r²SCAN+rVV10 predicts that Ba2SbBr in R-3m has a formation enthalpy of -1.79 eV/atom. DFT-r2SCAN gives CaCoSi3 in I4mm a formation enthalpy of -0.42 eV/atom. DFT-HSE06 predicts that Cu2O(SO4) in Fddd has an average volume per atom of 11.2 Å3/atom. In experiments on Cu2O(SO4) (C2/m), the volume is 11.94 Å³/atom (diffraction). DFT-r2SCAN gives CrO3 in Ama2 a calculated direct band gap of 2.45 eV. When it is measured, the optical gap is 2.0 eV (crystalline). r²SCAN+U predicts that TiTcO4 in I41md has an average volume per atom of 10.8 Å3/atom. PBE0 gives LiMnCrF6 in P4_2nm an electronic band gap at the PBE0 level of 5.37 eV. DFT-r2SCAN gives Pd3Sb in I4/mmm an average volume per atom of 16.2 Å3/atom. r²SCAN+U predicts that Ca2CrVO6 in P2_1/c has a density of 4.36 g cm⁻³. r²SCAN+U predicts that NiRuF7 in Imma has an average volume per atom of 14.4 Å3/atom. DFT-r2SCAN predicts that CaMn2SnBi in P3m1 has a density of 5.84 g cm⁻³, a decomposition energy (negative if stable) of 133 meV/atom, a cohesion energy of 3.10 eV/atom and a N(E_F) of 0.38 per eV per atom. r²SCAN+U+rVV10 gives Mn2FeCl6 in P2_12_12 a max. AM spin splitting of 0.39 eV, a mean altermagnetic spin-splitting energy ⟨ΔE⟩ of 0.088 eV and a stabilization energy of the best altermagnetic state over the best non-altermagnetic state of 5.1 meV per magnetic atom. DFT-PBE gives KMg4Sb3 in P4/mmm a net magnetization of 0.00 μB per atom.